Calculated properties

| Formula | Symmetry | System | expt. | Theory | Remark | Result |
|---|---|---|---|---|---|---|
| BaScPd₂Sb₂ | P3̄m1, #164 | - | - | MACE-MPA-0 (machine-learned potential) | - | C44 29.25 GPa; Poisson's ratio (Hill) 0.304; vL (polycrystal) 3.629 km/s; transverse wave speed cT in a polycrystalline solid 1.925 km/s; elastic Debye temperature θD 218.8 K |
| AgLiZnGeTe4 | I-4 | - | - | PET-OMAD-S (machine-learned potential) | - | C44 19.68 GPa; Poisson's ratio (Hill) 0.315; vL (polycrystal) 3.277 km/s; transverse wave speed cT in a polycrystalline solid 1.702 km/s; elastic Debye temperature θD 184.3 K |
| Sr₂BiI | R3̄m, #166 | - | - | PET-OMat-S (machine-learned potential) | - | C44 9.51 GPa; Poisson's ratio (Hill) 0.261; vL (polycrystal) 2.600 km/s; transverse wave speed cT in a polycrystalline solid 1.479 km/s; elastic Debye temperature θD 140.6 K |
| Ni₈CuAu₃ | P6̄m2, #187 | - | - | EAM (force field) | - | C44 8.92 GPa; Poisson's ratio (Hill) 0.405 |
| La₂RhPt₃Ge₄ | P4̄m2, #115 | - | - | PET-OMAD-S (machine-learned potential) | - | C44 53.40 GPa; Poisson's ratio (Hill) 0.383; vL (polycrystal) 4.014 km/s; transverse wave speed cT in a polycrystalline solid 1.748 km/s; elastic Debye temperature θD 221.1 K |
| MgCuO2 | I4mm | - | - | LDA | - | C44 -11.05 GPa |
| BaSmFe₂O₅ | P4/mmm, #123 | - | - | SevenNet-0 (machine-learned potential) | - | C44 32.76 GPa; Poisson's ratio (Hill) 0.330; vL (polycrystal) 5.157 km/s; transverse wave speed cT in a polycrystalline solid 2.596 km/s; elastic Debye temperature θD 361.6 K |
| WCo₃Al₂ | P4/mmm, #123 | - | - | EAM (force field) | doubtful: it relaxed to a cell whose proportions differ from the given one's by over 8% | C44 77.40 GPa; Poisson's ratio (Hill) 0.354; vL (polycrystal) 4.595 km/s; transverse wave speed cT in a polycrystalline solid 2.185 km/s; elastic Debye temperature θD 304.1 K |
| Ti₆Cd₂P | P6̄2m, #189 | - | - | PET-OMat-S (machine-learned potential) | - | C44 37.96 GPa; Poisson's ratio (Hill) 0.357; vL (polycrystal) 5.020 km/s; transverse wave speed cT in a polycrystalline solid 2.369 km/s; elastic Debye temperature θD 305.1 K |
| Cs4RbLiO2Se | P4/mmm | - | - | SevenNet-l3i5 (machine-learned potential) | - | C44 6.58 GPa; Poisson's ratio (Hill) 0.331; vL (polycrystal) 2.731 km/s; transverse wave speed cT in a polycrystalline solid 1.371 km/s; elastic Debye temperature θD 138.4 K |
| Co₂Cu₇ | P3̄1m, #162 | - | - | EAM (force field) | - | C44 45.30 GPa; Poisson's ratio (Hill) 0.321; vL (polycrystal) 4.779 km/s; transverse wave speed cT in a polycrystalline solid 2.455 km/s; elastic Debye temperature θD 360.9 K |
| In5Ga3Te4Se4 | P3m1 | - | - | MACE-MPA-0+D3(BJ) (machine-learned potential) | - | C44 8.01 GPa; Poisson's ratio (Hill) 0.280 |
| ZrMnPd₆ | P4/mmm, #123 | keeping the TaMnPd₆ lattice | - | MACE-MPA-0 (machine-learned potential) | - | C44 103.9 GPa; Poisson's ratio (Hill) 0.312; vL (polycrystal) 5.207 km/s; transverse wave speed cT in a polycrystalline solid 2.719 km/s; elastic Debye temperature θD 363.4 K |
| RhPdP | P4/nmm, #129 | - | - | SevenNet-l3i5 (machine-learned potential) | - | C44 18.95 GPa; Poisson's ratio (Hill) 0.419; vL (polycrystal) 5.042 km/s; transverse wave speed cT in a polycrystalline solid 1.883 km/s; elastic Debye temperature θD 260.0 K |
| GeTa4C4Sn | I-4 | - | - | PET-OMat-S (machine-learned potential) | - | C44 14.99 GPa; Poisson's ratio (Hill) 0.445; vL (polycrystal) 3.862 km/s; transverse wave speed cT in a polycrystalline solid 1.213 km/s; elastic Debye temperature θD 161.7 K |
| TiTa₂W₆ | P3̄1m, #162 | - | - | EAM (force field) | - | C44 101.2 GPa; Poisson's ratio (Hill) 0.297; vL (polycrystal) 4.824 km/s; transverse wave speed cT in a polycrystalline solid 2.592 km/s; elastic Debye temperature θD 338.2 K |
| RuCuP | F-43m | - | - | PBEsol | - | C44 68.55 GPa; Poisson's ratio (Hill) 0.357; vL (polycrystal) 6.061 km/s; transverse wave speed cT in a polycrystalline solid 2.854 km/s; elastic Debye temperature θD 403.6 K |
| La3Fe2Co6Ni | R-3m | - | - | PET-OMat-S (machine-learned potential) | - | C44 25.83 GPa; Poisson's ratio (Hill) 0.388; vL (polycrystal) 3.688 km/s; transverse wave speed cT in a polycrystalline solid 1.581 km/s; elastic Debye temperature θD 212.9 K |
| CrPt₆Ga | P4/mmm, #123 | - | - | MACE-MPA-0 (machine-learned potential) | - | C44 94.31 GPa; Poisson's ratio (Hill) 0.344; vL (polycrystal) 4.315 km/s; transverse wave speed cT in a polycrystalline solid 2.103 km/s; elastic Debye temperature θD 284.0 K |
| Co₃PtCu | R3m, #160 | - | - | SevenNet-0 (machine-learned potential) | - | C44 36.31 GPa; Poisson's ratio (Hill) 0.373; vL (polycrystal) 4.836 km/s; transverse wave speed cT in a polycrystalline solid 2.177 km/s; elastic Debye temperature θD 316.6 K |
| AuCuO₂ | R3̄m, #166 | keeping the YCuO₂ lattice | - | PBEsol | - | C44 -17.72 GPa |
| Fe₂CoNi | P4/mmm, #123 | - | - | EAM (force field) | doubtful: it relaxed to a cell whose proportions differ from the given one's by over 8% | C44 116.0 GPa; Poisson's ratio (Hill) 0.345 |
| wurtzite HgTe | P63mc | on the lattice of CdTe | unstrained HgTe (F-43m): Poisson's ratio = 0.344 (isotropic average of measured elastic constants), longitudinal speed of sound = 2.76 km/s (298 K); unstrained HgTe (zinc blende, F-43m): Debye temperature = 142 K (from elastic constants) | PET-OMat-S+D3(BJ) (machine-learned potential) | - | C44 10.48 GPa; Poisson's ratio (Hill) 0.370; vL (polycrystal) 2.772 km/s; transverse wave speed cT in a polycrystalline solid 1.258 km/s; elastic Debye temperature θD 129.4 K |
| Fe₃Se₃S | R3̄m, #166 | - | - | SevenNet-0 (machine-learned potential) | - | C44 29.91 GPa; Poisson's ratio (Hill) 0.205; vL (polycrystal) 3.511 km/s; transverse wave speed cT in a polycrystalline solid 2.139 km/s; elastic Debye temperature θD 271.5 K |